- Zn$_3$SeTe$_2$ in P$\bar{4}$m2: PBEsol (remark: without LO-TO splitting) ω$_{max}$(Γ) 217 cm^-1
- KNbO3 in Amm2, +1.12% shear strain between [001] and [100]: r2SCAN+D3(BJ)-ATM (remark: without LO-TO splitting) ω$_{max}$(Γ) 601 cm^-1 [measured: unstrained KNbO3 (orthorhombic perovskite, Amm2): highest zone-centre phonon = 601 cm⁻¹ (ceramic, Raman)]
- CsK$_2$InCl$_4$ in P2/m, on the lattice of RbK2InCl4: PBEsol (remark: without LO-TO splitting) ω$_{max}$(Γ) 167 cm^-1
- Ga5P4Sb in I-4m2, on the lattice of In5P4Sb: GFN1-xTB (tight binding) (remark: without LO-TO splitting) ω$_{max}$(Γ) 262 cm^-1
- Fe$_7$Ni in R$\bar{3}$m: SevenNet-l3i5 (machine-learned potential) (remark: without LO-TO splitting) ω$_{max}$(Γ) 258 cm^-1
- Mo$_3$S$_5$Se in R3: rVV10 (remark: without LO-TO splitting) ω$_{max}$(Γ) 438 cm^-1
- ZrAgGa$_2$ in P4/mmm, +1.5% biaxial strain in the (001) plane: r2SCAN (remark: without LO-TO splitting) ω$_{max}$(Γ) 216 cm^-1
- FeAs2 in Pnnm, at 4 GPa: PBEsol (remark: without LO-TO splitting) ω$_{max}$(Γ) 357 cm^-1
- AgSn$_2$ in Fm$\bar{3}$m: r2SCAN (remark: without LO-TO splitting) ω$_{max}$(Γ) 115 cm^-1
- Nb$_{11}$Os in Immm, at 12 GPa: GFN1-xTB (tight binding) (remark: without LO-TO splitting) ω$_{max}$(Γ) 258 cm^-1
- scheelite-type BaWO4 in I41/a: PBE0+SOC (remark: without LO-TO splitting) ω$_{max}$(Γ) 960 cm^-1 [measured: highest zone-centre phonon = 925 cm⁻¹ (spontaneous Raman)]
- MgCd$_3$Se$_4$ in Pmm2: r2SCAN (remark: without LO-TO splitting) ω$_{max}$(Γ) 282 cm^-1